Compound  Symmetry  System  Theory  Remark  Calculated VBM–CBM gap [eV]  lab value
ordered Ge<sub>0.5</sub>Si<sub>0.5</sub>O<sub>2</sub>  C222<sub>1</sub>  -  HSE06@PBE  -  5.94  -
ordered Mg<sub>0.75</sub>Zn<sub>0.25</sub>O (11-20) surface  R-3m  6.0-Å-thick slab  r2SCAN meta-GGA  -  2.02  -
Ta<sub>2</sub>YLaO<sub>8</sub>  P2  -  DFT (PBE)  -  4.05  -
zinc-blende GaP  F-43m  -  HSE06@PBE  -  2.33  band gap = 2.3 eV (zincblende, 300 K)
Al2O3  R-3  (11-20) surface, 9.6 Å film  HSE06@PBE  -  5.48  bulk Al2O3 (α, R-3c): band gap = 8.8 eV (300 K)
In<sub>3</sub>AsSb<sub>2</sub>  Imm2  -  HSE03  doubtful: the step to a band edge, which was taken from another method's bands, may not hold here  0.00  -
CoIrGeSi (100) surface  P2<sub>1</sub>  4.6-Å-thick slab  DFT (PBEsol)  doubtful: the gap is so narrow that the bands may be crossed or inverted  0.03  -
SnNa<sub>3</sub> (100) surface  I4/mmm  4.8-Å-thick slab  DFT (PBEsol)  -  0.00  -
Zn<sub>2</sub>MgO<sub>3</sub> (110) surface  Cmc2<sub>1</sub>  9.7-Å-thick slab  HSE06 hybrid DFT  -  3.47  Zn2MgO3 (alloy, P63mc): band gap = 3.99 eV (film, optical transmission)
Hf<sub>2</sub>MgO<sub>5</sub> (001) surface  Cmcm  15.7-Å-thick slab  PBE0@PBE  -  5.93  -
ordered Cd<sub>0.5</sub>Hg<sub>0.5</sub>S (11-20) surface  P3m1  8.3-Å-thick slab  HSE06@PBE  -  2.24  -
AlLiO<sub>2</sub> (001) surface  P4<sub>1</sub>2<sub>1</sub>2  7.9-Å-thick slab  HSE06@PBE  -  5.40  -